Simulation summary

Experiment gives NiSe2 (Pa-3) a volume of 17.65 Å³/atom (diffraction). With LDA, we obtain for NiSe2 (Pa-3) a volume of 16.2 Å^3/atom. As measured, unstrained SnS (orthorhombic, Pnma) has an electron mass of 0.45 m_e (density-of-states). Calculations on SnS (P2_1/m, #11) (on the lattice of SnSe) with HSE06 yield an effective mass of electrons of 0.23 m_e. Calculations on beta-acetonitrile (C2H3N) (Cmc2_1, #36) with TASK yield an effective mass of electrons of 1.41 m_e. Calculations on AgC2N3 (Cmcm) (+1% uniaxial strain along [001]) with r²SCAN yield an effective mass of electrons of 0.44 m_e. With PBEsol, we obtain for Ru2Sb3 (R-3c, #167) (on the lattice of Fe2Sb3) a mean distance to the closest neighbouring atom of 2.476 Å and a ⟨d⟩ from the Ru site to its 7 NNs of 2.546 Å. With vdW-DF-cx, we obtain for Y3ZnGa2 (I4/mmm) a calculated band-gap energy of 0.00 eV. Calculations on Ga3Al4As4Sb3 (R3m) with MACE-MPA-0 (machine-learned potential) yield a K0 of 59 GPa. With PET-OMAD-S (machine-learned potential), we obtain for NbPt5Cu2 (I4/mmm, #139) a softest optical mode frequency at q = 0 (negative if unstable) of 87.43 cm^-1. Calculations on ZrNi2Si (P63/mmc) with r²SCAN yield a volumetric mass density of 7.158 g/cm³, a mean distance to the closest neighbouring atom of 2.445 Å, an a-axis length of 3.948 Å, a c-axis lattice parameter of 8.135 Å and a ⟨d⟩ from the Si site to its 6 NNs of 2.371 Å. With PBEsol, we obtain for Zr2PtPdGa2 (P-6m2) (remark: without LO-TO splitting) a highest-frequency Γ mode without LO–TO splitting of 259 cm^-1. Calculations on MnFe2PdCo2 (P4mm, #99) with HSE06 yield a volume of 13.1 Å^3/atom. With LDA, we obtain for URh2Si2 (Fmmm, #69) (remark: doubtful: it includes the strain energy of another functional's geometry) a ΔEf of -0.77 eV per atom. Measurements on C10H6Te2 (P-1) find a volume of 13.11 Å³/atom (298 K, diffraction). Calculations on C10H6Te2 (P-1, #2) with r2SCAN+D3(BJ)-ATM yield a volume of 12.8 Å^3/atom. Calculations on Mn2FePtCo2 (P4mm, #99) with PBEsol yield a calculated band-gap energy of 0.00 eV. With PBEsol, we obtain for TiNiCo2 (P4/mmm, #123) (at 2.5 GPa) a mean density of states in a window of roughly ±0.2 eV centred on EF of 0.964 states/eV per atom, an average electron speed at the Fermi level of 2.378 10⁵ m/s, a spin polarisation of the electronic states near the Fermi level of -46.31 %, a maximum local spin moment of 0.846 μB, a magnetocrystalline anisotropy energy (MAE, easy axis positive) of 0.022 meV/atom and a magnetocrystalline anisotropy energy per unit volume (positive values favor an easy axis) of 0.324 MJ/m³. With PBEsol, we obtain for NaBiSn2O6 (P4/mmm, #123) a ΔEf of -1.53 eV per atom.